TaPb6SnSe2 (P-3m1, No. 164) by r²SCAN => V/N 28 Å³ per atom
K3Ni6Ge2P4 (Cm, No. 8) by r²SCAN => V/N 20 Å³ per atom
Mn2Co2Rh3Pd (Pmmm, No. 47) by a learned potential, on a structure that the potential relaxed and DFT didn't => volume of the MLFF-optimized structure without DFT optimization 13.33 Å³ per atom, energy of formation ΔEf from a machine-learned interatomic potential at the geometry optimized with that potential rather than DFT -0.118 eV/atom, ML-potential decomposition energy (negative if stable, structure relaxed by the potential and not by DFT) 99 meV atom⁻¹
manganese metagermanate (MnGeO3) (Im-3, No. 204) by r²SCAN => V/N 10 Å³ per atom; vs experiment: MnGeO3 (Pbca): volume 12.07 Å³/atom (diffraction)
Ba3Tb2O5Cl2 (I4/mmm) by r2SCAN+rVV10 => V/N 20 Å³ per atom
LuY2O4Br (Cmcm, No. 63) by HSE06 => computed Eg (direct) 5.93 eV, crystal density 6.11 g/cm^3, energy above the convex hull of competing phases 7 meV atom⁻¹
Li2SnN2 (P-3m1, No. 164) by derived from the RPA on formation and cohesion (on PBEsol's orbitals) => E_form(RPA) normalised by the number of N atoms -0.86 eV
RbNb3O2N4 (Cmcm, No. 63) by r2SCAN+rVV10 => computed Eg (direct) 1.68 eV
Li5Yb2BiSb2 (I4mm, No. 107) by r2SCAN+rVV10 => magnetization M 0.0 μB per atom
CsMnPO4 (P-3) by r²SCAN => heat of formation -2.4 eV/atom
C1b MnPtSn by PBE => V/N 20 Å³ per atom; vs experiment: volume 20.47 Å³/atom (diffraction)
CaMgZnBi2 (P3m1, No. 156) by HSE06+D3 => computed band gap Eg 0.4 eV
Tl2Fe3O3(SO4)2 (P321) by r²SCAN => magnetization M 0.2 μB per atom
Ti2ON (I4_1/amd, No. 141) by PBE => magnetization M 0.0 μB per atom
double perovskite barium erbium niobate by r²SCAN (remark: 4f levels left out) => computed band gap Eg 3.5 eV
BaPdTe (P213) by r²SCAN => V/N 31 Å³ per atom
LiAlVO3 (C2, No. 5) by r²SCAN => heat of formation -2.7 eV/atom
GdFeIr (Imma, No. 74) by PBE => crystal density 12.89 g/cm^3, energy above the convex hull of competing phases -18 meV atom⁻¹, E_coh per atom 5.83 eV/atom, electronic density of states at the Fermi level N(EF) 0.99 per eV per atom
Cs2BiTaO6 (Fm-3m, No. 225) by r²SCAN => crystal density 8.40 g/cm^3, energy above the convex hull of competing phases 192 meV atom⁻¹, E_coh per atom 4.72 eV/atom
PdAu2Bi3 (P6_322, No. 182) by r²SCAN => V/N 25 Å³ per atom
Ag2CdSeI2 (Cmc2_1, No. 36) by HSE06+D3 => magnetization M 0.0 μB per atom
Pb2TiVO6 (I4mm, No. 107) by r2SCAN+U => shear modulus μ 46 GPa, Young modulus 113 GPa
ordered Cd0.5Zn0.5Cl2 (P2/m, No. 10) by r2SCAN+rVV10 => V/N 25 Å³ per atom
CaLaTi2O6 (R32, No. 155) by r²SCAN => crystal density 5.23 g/cm^3, energy above the convex hull of competing phases 8 meV atom⁻¹, E_coh per atom 6.74 eV/atom, electronic density of states at the Fermi level N(EF) 0.31 per eV per atom